Calculated properties

When BaO8Rb4SrTh2 [C2/m] is calculated with r2SCAN, the crystal density is 5.96 g/cm³, the formation energy ΔE_cp relative to the most competing phases is 9 meV per atom and the cohesive energy (E_coh) is 5.36 eV/atom. When CuGaHg2S4 [I-42m] is calculated with r2SCAN, the bulk modulus is 69 GPa. When AlAs6Ga3In2 [P21] is calculated with r2SCAN+rVV10, the formation energy per atom is -0.43 eV/atom. When B2 RhSc is calculated with r2SCAN, the formation energy per atom is -1.07 eV/atom. As measured, RhSc (Pm-3m) has a formation enthalpy of -189 kJ/mol. When BKNiO3 [P213] is calculated with r2SCAN+U, the crystal density is 3.30 g/cm³ and the formation energy ΔE_cp relative to the most competing phases is 70 meV per atom. We ran r2SCAN on CuInS5Zn3 [P1] and found that its net magnetization is 0.00 μB per atom. When Au7Cu11Si2 [C2] is calculated with r2SCAN, the net magnetization is 0.00 μB per atom. When chalcopyrite-type P2SiZn is calculated with the Wannier-Mott model (on r2SCAN's masses and permittivity) (remark: by the Wannier-Mott model), the calculated E_b of the optical-gap exciton is 0.02 eV.